compound  symmetry  method  remark  formation energy [eV per atom]  expt.
Li4CaCdSi2  R-3m  DFT-PBEsol  -  -0.2  -
B5P6Sb  Amm2  DFT-PBE  doubtful: it includes the strain energy of another functional's geometry  0.5  -
RhGe  Pm-3m  PET-OMat-S (machine-learned potential)  -  -0.3  RhGe (Pnma): formation enthalpy = -110 kJ/mol (by direct synthesis calorimetry)
ZrCoGe2Si2  C2  MACE-MPA-0 (machine-learned potential)  -  -0.1  -
Ga2NSb  P3m1  PET-MAD-S 1.6 (machine-learned potential)  -  -0.1  -
Hg4PbSeTe4  R3m  DFT-PBEsol  -  -0.1  -
SrAl2PbO6  R32  DFT-PBE  doubtful: it includes the strain energy of another functional's geometry  -2.3  -
AuH2NaO2  Pm  SCAN  doubtful: it includes the strain energy of another functional's geometry  -0.7  -
Al2LaO6Y  P4/mmm  DFT-PBE  -  -3.2  -
O6PbSn2Sr  I-42m  r²SCAN+rVV10  -  -2.1  -
Mn6N2PdRu  P4/mmm  DFT-PBEsol  doubtful: it includes the strain energy of another functional's geometry  -0.3  -
Y4Ga3BN8  Pm  PET-OMat-S (machine-learned potential)  -  -0.8  -